{"formula": "KCaNb2O6", "sg": "Cmmm", "xc": "SevenNet-0 (machine-learned potential)", "volume [A^3/atom]": 13}
{"formula": "CS14", "sg": "R-3m", "case": "0.5 GPa", "xc": "r²SCAN+D3(BJ)", "volume [A^3/atom]": 25, "experiment": "CS14 (R-3m) at ambient pressure: volume = 25.30 Å³/atom (diffraction)"}
{"formula": "V2N", "sg": "P4_2/mnm", "xc": "DFT-HSE06", "volume [A^3/atom]": 10}
{"formula": "Ru2Si3", "sg": "P-3m1", "xc": "PET-OMAD-S (machine-learned potential)", "volume [A^3/atom]": 14, "experiment": "Ru2Si3 (P-4c2): volume = 13.47 Å³/atom (diffraction)"}
{"formula": "NaAg2AlCl6", "sg": "R3", "case": "(10-10) plane strained biaxially by +1.6%", "xc": "DFT-PBEsol", "volume [A^3/atom]": 22}
{"formula": "Hf5TiRh8In2", "sg": "P2/m", "xc": "PET-OMAD-S (machine-learned potential)", "volume [A^3/atom]": 16}
{"formula": "Cu4Si2TeSe5", "sg": "Cm", "xc": "DFT-PBEsol", "volume [A^3/atom]": 21}
{"formula": "CuAuLi8", "sg": "I41/a", "case": "+1% biaxial strain in the (001) plane", "xc": "LDA+SOC", "volume [A^3/atom]": 15}
{"formula": "B2 FeCo", "xc": "DFT-HSE06", "volume [A^3/atom]": 12, "experiment": "volume = 11.66 Å³/atom (diffraction)"}
{"formula": "Ge3Sn4C3", "sg": "R3m", "xc": "DFT-PBEsol", "volume [A^3/atom]": 19}
{"formula": "Pt2Mo-type VNi2", "sg": "Immm", "case": "(001) plane strained biaxially by +3.6%", "xc": "HISS", "volume [A^3/atom]": 11, "experiment": "unstrained VNi2 (Immm): volume = 11.57 Å³/atom (diffraction)"}
{"formula": "Cu4Ag3In3Sn2", "sg": "R3m", "xc": "DFT-r2SCAN", "volume [A^3/atom]": 20}
{"formula": "RbGaHf2O6", "sg": "P4/mmm", "case": "10 GPa", "xc": "PET-MAD-S 1.6 (machine-learned potential)", "volume [A^3/atom]": 14}
{"formula": "4H-GeC", "sg": "P6_3mc", "case": "uniaxial strain ∥ [0001]: -3%", "xc": "GFN1-xTB (tight binding)", "volume [A^3/atom]": 12}
{"formula": "C14H12N2O4", "sg": "P-1", "case": "3 GPa", "xc": "r²SCAN+D3(BJ)", "volume [A^3/atom]": 8, "experiment": "C14H12N2O4 (P-1) at ambient pressure: volume = 9.71 Å³/atom (173 K, diffraction)"}
{"formula": "W2GaC", "sg": "R3m", "xc": "DFT-r2SCAN", "volume [A^3/atom]": 13}
{"formula": "GeBi2S2Te2", "sg": "Pmm2", "xc": "DFT-r2SCAN", "volume [A^3/atom]": 31}
{"formula": "Sc4As2Se3", "sg": "C2/m", "case": "uniaxial strain ∥ [010]: +3%", "xc": "DFT-PBEsol", "volume [A^3/atom]": 22}
{"formula": "Au4SrAs2", "sg": "R-3m", "xc": "DFT-PBEsol", "volume [A^3/atom]": 20}
{"formula": "In2Al4PSb5", "sg": "Cm", "xc": "DFT-PBEsol", "volume [A^3/atom]": 29}
{"formula": "Nb11Cr", "sg": "Cmmm", "xc": "HSE12s", "volume [A^3/atom]": 17}
{"formula": "GaAl7P2As6", "sg": "Pm", "case": "(100) plane strained biaxially by +2%", "xc": "DFT-r2SCAN", "volume [A^3/atom]": 23}
{"formula": "BaNiF6", "sg": "R-3m", "case": "(0001) plane strained biaxially by +3%", "xc": "r²SCAN-L", "volume [A^3/atom]": 14}
{"formula": "Hf2SnV2S10", "sg": "P-3m1", "xc": "rVV10", "volume [A^3/atom]": 21}